ordered ScTa0.5Nb0.5O4 [P2] | PBEsol | mean atomic volume 11.5 Å³ per atom
HfZrTiTe6 [P3m1] | PET-OMat-S (machine-learned potential) (remark: doubtful: it includes the strain energy of another functional's geometry) | E_f -0.78 eV atom⁻¹
LuCo4P4 [P42/nmc] | PBE | lattice parameter a 5.661 angstrom | length of lattice vector c 7.212 angstrom
thiospinel Co3S4, +1.6% axial strain along [001] at fixed cross-section | PBE | average nearest-neighbour interatomic distance 2.177 angstrom | shortest Co–neighbor distance in the first coordination shell 2.142 angstrom | maximum first-shell bond length around cobalt 2.274 angstrom
pyrochlore La2Ti2O7 [Fd-3m] | PBEsol | mean atomic volume 12.7 Å³ per atom [measured: La2Ti2O7 (P21): volume 12.65 Å³/atom (diffraction)]
ScPb2TaO6 [Amm2] | SevenNet-0+D3(BJ) (machine-learned potential) | mean atomic volume 13.9 Å³ per atom
Ga3P2N [Cmc2_1] | PBEsol | volumetric mass density 4.732 g/cm^3 | average nearest-neighbour interatomic distance 2.096 angstrom | lattice parameter a 10.86 angstrom | b-axis length 6.236 angstrom | length of lattice vector c 5.907 angstrom | first-shell ⟨d⟩ at the Ga site 1.980 angstrom
AlGa2As3 [P3m1] | MACE-MPA-0 (machine-learned potential) | elastic Debye temperature θD 315.5 K